As measured, unstrained LiC (Immm) has a highest zone-centre phonon of 1872 cm⁻¹ (powder, Raman at room temperature). We ran PBE+D3 on LiC (#71) (biaxial ε_∥ = +4.5%, (001) plane) (remark: without LO-TO splitting) and found that its top zone-centre optical mode is 1856 cm⁻¹.
We ran GGA-PBE on tetragonal YOCl (P4/nmm) (+3% biaxial strain in the (110) plane) (remark: without LO-TO splitting) and found that its top zone-centre optical mode is 517 cm⁻¹.
When FeMgCaH6 (#216) (biaxial ε_∥ = +1.5%, (110) plane) is calculated with GGA-PBEsol (remark: without LO-TO splitting), the top zone-centre optical mode is 1802 cm⁻¹.
Experimentally, unstrained BeBr2 (Ibam) has a highest zone-centre phonon of 585 cm⁻¹ (powder, Raman spectroscopy). We ran PBE+D3(BJ) on BeBr2 (Ibam) (-3.6% uniaxial strain along [001], other dimensions held) (remark: without LO-TO splitting) and found that its top zone-centre optical mode is 606 cm⁻¹.
We ran PET-OMat-S (machine-learned potential) on ZrCdNSb (#156) (remark: without LO-TO splitting) and found that its top zone-centre optical mode is 679 cm⁻¹.
When ordered Ge0.5Si0.5O2 (#65) (sheared by +3.38% between the [001] and [100] axes) is calculated with rigid-ion Morse (force field) (remark: without LO-TO splitting), the top zone-centre optical mode is 1005 cm⁻¹.
We ran PBE+D3 on ordered In0.5Ga0.5S (#186) (remark: without LO-TO splitting) and found that its top zone-centre optical mode is 318 cm⁻¹.
Experiment gives unstrained MgF2 (rutile, P42/mnm) a highest zone-centre phonon of 511.2 cm⁻¹ (single crystal, 300 K, Raman spectroscopy). We ran GGA-PBEsol on sellaite (MgF2) (biaxial ε_∥ = -3.6%, (001) plane) (remark: without LO-TO splitting) and found that its top zone-centre optical mode is 557 cm⁻¹.
We ran MACE-MPA-0 (machine-learned potential) on Li2AgSb (#225) (remark: without LO-TO splitting) and found that its top zone-centre optical mode is 289 cm⁻¹.
When InBP2 (P3m1) is calculated with MACE-MPA-0 (machine-learned potential) (remark: without LO-TO splitting), the top zone-centre optical mode is 584 cm⁻¹.
We ran PET-OMAD-S+D3(BJ) (machine-learned potential) on AlAgSi2N4 (#82) (remark: without LO-TO splitting) and found that its top zone-centre optical mode is 885 cm⁻¹.
We ran SevenNet-l3i5 (machine-learned potential) on Cu8Sb3As (P4mm) (remark: without LO-TO splitting) and found that its top zone-centre optical mode is 194 cm⁻¹.